{"formula": "CuNi4", "sg": "C2/m", "xc": "DFT-r2SCAN", "volume [Å³ per atom]": 10.7}
{"formula": "Ba2AlInSn2H2", "sg": "Pm", "xc": "MACE-MPA-0 (machine-learned potential)", "volume [Å³ per atom]": 25.5}
{"formula": "Cr2FeAl", "sg": "F-43m", "xc": "DFT-r2SCAN", "remark": "doubtful", "volume [Å³ per atom]": 12.6}
{"formula": "Sn6CuCo", "sg": "R-3", "xc": "DFT-r2SCAN", "volume [Å³ per atom]": 23.1}
{"formula": "PdRh2Si2", "sg": "P4/mbm", "xc": "DFT-PBEsol", "volume [Å³ per atom]": 13.2}
{"formula": "Ge3Sn5", "sg": "I-42m", "xc": "DFT-r2SCAN", "volume [Å³ per atom]": 30.3}
{"formula": "SnGaAg4Au4", "sg": "C2", "xc": "DFT-r2SCAN", "volume [Å³ per atom]": 17.9}
{"formula": "SrGe2Sb2", "sg": "C2/m", "xc": "DFT-PBEsol", "volume [Å³ per atom]": 27.6}
{"formula": "Ga2PtIrBa", "sg": "P4/nmm", "xc": "DFT-PBEsol", "volume [Å³ per atom]": 20.0}
{"formula": "InCuZr", "sg": "F-43m", "xc": "DFT-r2SCAN", "volume [Å³ per atom]": 19.9}
{"formula": "Hg2Au5Pd2", "sg": "C2/m", "xc": "PET-OMAD-S (machine-learned potential)", "volume [Å³ per atom]": 17.0}
{"formula": "AuNa5Cl4", "sg": "C2/m", "xc": "SOGGA", "volume [Å³ per atom]": 22.7}
{"formula": "GaCuV2", "sg": "P2_1/m", "xc": "DFT-HSE06", "volume [Å³ per atom]": 13.2}
{"formula": "Ba3SiO5", "sg": "P-43m", "xc": "DFT-HSE06", "volume [Å³ per atom]": 18.3, "measured": "Ba3SiO5 (I4/mcm): volume = 16.62 Å³/atom (diffraction)"}
{"formula": "Ga2InP2Sb", "sg": "Cm", "xc": "DFT-PBEsol", "volume [Å³ per atom]": 24.3}
{"formula": "Ir4Re", "sg": "I4/m", "xc": "DFT-r2SCAN", "volume [Å³ per atom]": 14.3}
{"formula": "ordered Ta1.5Nb1.5B4", "sg": "P-1", "xc": "DFT-r2SCAN", "volume [Å³ per atom]": 10.4}
{"formula": "FeRhAl2", "sg": "P4/mmm", "xc": "DFT-r2SCAN", "volume [Å³ per atom]": 12.3}
{"formula": "Au5Zn2Al2", "sg": "C2/m", "xc": "DFT-r2SCAN", "volume [Å³ per atom]": 16.7}
{"formula": "Cs3RbAu2P2", "sg": "Pm", "xc": "DFT-PBEsol", "volume [Å³ per atom]": 32.6}
{"formula": "BiScO4", "sg": "Cmmm", "xc": "DFT-r2SCAN", "volume [Å³ per atom]": 12.9}
{"formula": "ZnSe", "sg": "Cmc2_1", "xc": "MACE-MPA-0 (machine-learned potential)", "volume [Å³ per atom]": 23.8, "measured": "ZnSe (F-43m): volume = 22.76 Å³/atom (diffraction)"}
{"formula": "PtK2TeSe", "sg": "C2/m", "xc": "DFT-r2SCAN", "volume [Å³ per atom]": 30.0}
{"formula": "Sc5SiTe5", "sg": "C2/m", "xc": "DFT-PBEsol", "volume [Å³ per atom]": 25.3}
{"formula": "AlAg4Au", "sg": "Cmmm", "xc": "MACE-MPA-0 (machine-learned potential)", "volume [Å³ per atom]": 17.4}
{"formula": "Sn2SiSe3S", "sg": "Cm", "xc": "DFT-r2SCAN", "volume [Å³ per atom]": 30.4}
{"formula": "NiFe4Mn2", "sg": "R-3m", "xc": "MACE-MPA-0 (machine-learned potential)", "volume [Å³ per atom]": 10.8}
{"formula": "Sc3FeAg2", "sg": "Cmmm", "xc": "DFT-r2SCAN", "volume [Å³ per atom]": 18.2}
{"formula": "In4Ag4Se5S3", "sg": "P1", "xc": "DFT-PBEsol", "volume [Å³ per atom]": 25.9}
{"formula": "Ni3Au3Co", "sg": "Imm2", "xc": "EAM (force field)", "volume [Å³ per atom]": 13.7}
{"formula": "H6SeSBr2", "sg": "R3m", "xc": "PET-MAD-S 1.6+D3(BJ) (machine-learned potential)", "remark": "doubtful: it relaxed to a cell whose proportions differ from the given one's by over 8%", "volume [Å³ per atom]": 15.8}
{"formula": "Al4Pt2Ti", "sg": "R-3m", "xc": "PET-OMat-S (machine-learned potential)", "volume [Å³ per atom]": 16.0}